First-principles data

Crystal & Symmetry & Case & measured & Theory & Remark & Result \\
\hline
FeCo2In2Ga2 & Fmmm & - & - & PBEsol+DMFT & - & largest lasting moment of a d shell in the paramagnet 0.732 μB; largest instantaneous moment of a d shell 1.908 μB; mass enhancement of the quasiparticles 1.776 \\
NiZnTe & F-43m & - & - & HSE06 & - & bulk modulus 100 GPa \\
TaRu3 & Pm-3m & - & - & r2SCAN & - & volume 14.5 Å³/atom \\
AlInGa2S4Se2 & P1 & - & - & MACE-MPA-0 (machine-learned potential) & without LO-TO splitting & highest zone-center phonon 400 cm-1 \\
BaCaMg & I4mm & +1% biaxial strain in the (110) plane & - & LDA & - & density of states within about 0.2 eV of the Fermi level 1.074 states/eV per atom; mean Fermi velocity 3.219 10⁵ m/s; energy relative to the unstrained cell 1.064 meV/atom; mean in-plane stress, positive in tension 0.433 GPa \\
Rb2KTcO4 & I-4 & at 7.5 GPa & - & r2SCAN0 & - & theoretical band gap 3.37 eV \\
2H-CuGaO2 & P63/mmc & - & CuGaO2 (rhombohedral delafossite, R-3m): highest zone-centre phonon 729 cm⁻¹ (Raman spectroscopy) & PET-OMAD-S (machine-learned potential) & without LO-TO splitting & highest zone-center phonon 745 cm-1 \\
ScIn2AlO6 & C2/m & - & - & HSE06 & - & formation energy -2.41 eV/atom \\
AgZnPO4 & I-4 & -0.8% biaxial strain in the (001) plane & - & PBEsol & - & theoretical smallest direct gap 2.249 eV \\
hexagonal LiO & P63/mmc & - & optical gap 3.0 eV (powder, 295 K, UV/Vis diffuse reflectance) & DD-RSH-CAM & - & theoretical smallest direct gap 7.003 eV \\
NaAlS2 & R-3m & - & - & MS-B86bl & - & volume 18.4 Å³/atom \\
Ca2AgO6I & R3 & +1.5% uniaxial strain along [1-100] & - & HSE06 & - & theoretical band gap 2.82 eV \\